Computed values

With HSE06, we obtain for ZrMo2N (P4/nmm) (on the lattice of ZrNb2N) (remark: without LO-TO splitting) a highest optical phonon frequency at Γ of 496 1/cm.
Calculations on RuAgGaAl (F-43m) with r2SCAN+D3(BJ)-ATM yield a density of electronic states g(E) within roughly 0.2 eV on either side of the Fermi level of 0.451 states/eV per atom and a mean Fermi speed of 6.587 10⁵ m/s.
Calculations on B2 rhodium aluminide (-2% uniaxial strain along [110]) with HSE06 yield a density of electronic states g(E) within roughly 0.2 eV on either side of the Fermi level of 0.174 states/eV per atom, a mean Fermi speed of 7.857 10⁵ m/s, a total energy per atom referenced to zero strain of 5.046 meV per atom and a uniaxial normal stress (compression negative) of -6.383 GPa.
Calculations on ScZrCuZn (P4mm) with r²SCAN yield a density of 6.181 g/cm^3, an average nearest-neighbor distance ⟨dNN⟩ of 2.809 Å, a lattice constant a of 3.253 Å, a c lattice constant of 6.732 Å and a Cu-site bond length averaged over the 14 nearest neighbours of 3.019 Å.
With SOGGA, we obtain for Cd2Hg4STe5 (P3m1) (+1.5% uniaxial strain along [1-100]) an atomic volume of 32.6 Å³/atom.
Calculations on AgZnAsO4 (I-4) (+1.5% biaxial strain in the (001) plane) with HISS yield a theoretical lowest direct band-gap energy E_dir of 4.428 eV.
With HSE06, we obtain for Ag2Ga2Te3S (C2) an E_mix (ref. AgGaS2 and AgGaTe2, both I-42d) of 22.02 meV per atom.
Calculations on CaIrP (P-6m2) with PBEsol yield an atomic volume of 19.3 Å³/atom.
Calculations on MnP-type platinum monogermanide (Pnma) with HSE06 yield an atomic volume of 16.3 Å³/atom. As measured, PtGe (Pnma) has a volume of 16.14 Å³/atom (diffraction).
With PBEsol, we obtain for LaCuSi2 (R-3m) an atomic volume of 18.4 Å³/atom.
With LDA, we obtain for HgZn3SeTe3 (Pmm2) (+1.12% shear strain between [100] and [010]) a total energy per atom referenced to zero strain of 0.161 meV per atom and a shear stress τ of 0.166 GPa.
With r²SCAN, we obtain for Mg4SnS5 (Immm) an effective mass of electrons of 0.38 mₑ.